compound; space group; functional; result; measured
Ba3NiSb2O9; P63mc; RPBE; "cell parameter a 5.931 Å; c-axis lattice parameter 14.678 Å"; a = 5.837, c = 14.392 Å (diffraction)
RhSn2; I4/mcm; RPBE; atomic volume 20.7 A^3/atom; volume 19.37 Å³/atom (diffraction)
lithium aluminum oxide (LiAlO2); P41212; vdW-DF3-opt2; "cell parameter a 5.181 Å; c-axis lattice parameter 6.265 Å"; a = 5.159, c = 6.27 Å (345 K, diffraction)
dolomite (calcium magnesium carbonate); -; hybrid DFT (HSE06); atomic volume 10.7 A^3/atom; volume 10.65 Å³/atom (diffraction)